AsSb$_3$Te$_3$ (space group R$\bar{3}$m); r2SCAN+rVV10; magnetic moment: 0.00 μB/atom
CuIn2AsTe2 (space group I-4m2), (001) surface; band alignment (HSE06, as a correction to r2SCAN+rVV10); HSE06 carrier barrier min(ΔE$_c$, ΔE$_v$) from Si: -0.41 eV; HSE06 hole injection barrier from silicon at the most stable surface: -0.41 eV; CBO vs Si (HSE06, most stable facet): -0.11 eV
double perovskite CoO$_6$ReSr$_2$; DFT (r2SCAN); formation energy per atom: -2.34 eV atom⁻¹
Sr3Al2O6 (space group I-4); hybrid DFT (HSE06); calculated energy gap: 5.30 eV [lab value: Sr3Al2O6 (Pa-3): band gap = 6.3 eV]
ordered LiIn$_{0.5}$Al$_{0.5}$Te$_2$ (space group I$\bar{4}$), start: r²SCAN; GW (G0W0 from r2SCAN); calculated energy gap: 3.06 eV
K2HfF6 (space group C2/c); a fit to the RPA's screening (on r2SCAN's bands); range-separation parameter: 1.47 Å⁻¹
S$_4$V$_3$ (space group P6$_3$/m), treated as non-magnetic; r2SCAN+rVV10; cell volume per atom: 16.3 A^3/atom [lab value: S4V3 (P63/m): volume = 16.89 Å³/atom (100 K, diffraction)]
Ag2CdSiSe4 (space group I-42m); DFT (r2SCAN); ion-clamped dielectric constant (r²SCAN): 7.22
GdIn (space group P4/mmm); DFT (r2SCAN); shear modulus of elasticity: 23 GPa; Young's modulus: 60 GPa
BiTe$_3$Tm(0001) slab (space group R$\bar{3}$m); r2SCAN+U+rVV10; surface energy per unit area: 0.14 J m⁻²
GaLaTe$_2$ (space group Cmcm), elements: metals; DFT (r2SCAN); ΔE for the lowest-energy site swap of two unlike atoms: 2.15 eV
Zn2SiSe4 (space group I-4), (112) surface; DFT (r2SCAN); surface energy per unit area: 0.52 J m⁻²